According to MACE-MPA-0 (machine-learned potential), trigonal Co5Ru4Ni (P3m1, No. 156) has a volume of 12.3 Å³ per atom. As measured, KSrCO3F (P-6m2) has a volume of 16.07 Å³/atom (293 K, diffraction). At the PET-OMAD-S (machine-learned potential) level, hexagonal KSrCO3F (P-6m2, No. 187) shows a volume of 15.9 Å³ per atom. According to GGA-PBEsol, Mn3CoNi12 (P4/mmm) has a calculated band gap of 0.00 eV. At the r²SCAN+SOC level, orthorhombic GeBi2S2Te2 (Pmm2, No. 25) (external pressure of 0.5 GPa) shows a volume of 30.7 Å³ per atom. According to r²SCAN+D3(BJ), monoclinic Sb2STe2 (Cm, No. 8) (external pressure of 3 GPa) has a longest distance from Te to its first shell of neighbours of 3.223 Å and a change in volume of -9.522 %. According to r²SCAN, tetragonal Ca2VInAl2S8 (P-42m, No. 111) has a formation energy of -1.47 eV per atom. According to PET-MAD-S 1.6 (machine-learned potential), tetragonal K2MgBr2Cl2 (I4/mmm, No. 139) (remark: without LO-TO splitting) has a highest zone-center phonon of 291 cm⁻¹. According to MS0, trigonal Ta2CrS6 (P-31m, No. 162) (remark: doubtful: it includes the strain energy of another functional's geometry) has a formation energy of -0.94 eV per atom. At the SOGGA level, BaSrIn2 (R3m) shows a density of states within about 0.2 eV of the Fermi level of 0.447 states/eV per atom and a mean Fermi velocity of 2.566 10⁵ m/s. At the PBEsol+D3 level, orthorhombic GeSSe (Ima2, No. 46) (in the SiSSe lattice) shows an electron effective mass of 0.40 electron masses. According to r²SCAN, Cu3Ni3Sn2 (Pm) has a lattice constant a of 4.682 Å, a lattice constant b of 4.280 Å, a lattice constant c of 5.267 Å, a density of 9.504 g/cm³, a mean distance to the nearest neighbour of 2.586 Å and a β of the conventional cell of 90.47 °. At the HSE level, cubic carbon diselenide (CSe2) (Pa-3, No. 205) shows an electron effective mass of 1.63 electron masses. At the GGA-PBEsol level, tetragonal Pt4CuAl5 (P4/mmm, No. 123) (remark: doubtful: two programs disagree under PBEsol) shows a refractive index at 589 nm of 2.044 and a refractive index at 193 nm of 1.698. At the rev-vdW-DF2 level, rhombohedral In3GaSe4 (R3m, No. 160) (under biaxial strain of +2% in the (0001) plane) shows a calculated band gap of 0.00 eV. Experimentally, Cu0.8Ni0.2 (alloy) has a band gap of 0 eV (metallic, no gap). According to HISS, Cu4Ni (I4/mmm) has a calculated band gap of 0.00 eV. According to mTASK, hexagonal bismuth monotelluride (BiTe) (P63/mmc, No. 194) (remark: doubtful) has a density of states within about 0.2 eV of the Fermi level of 0.557 states/eV per atom.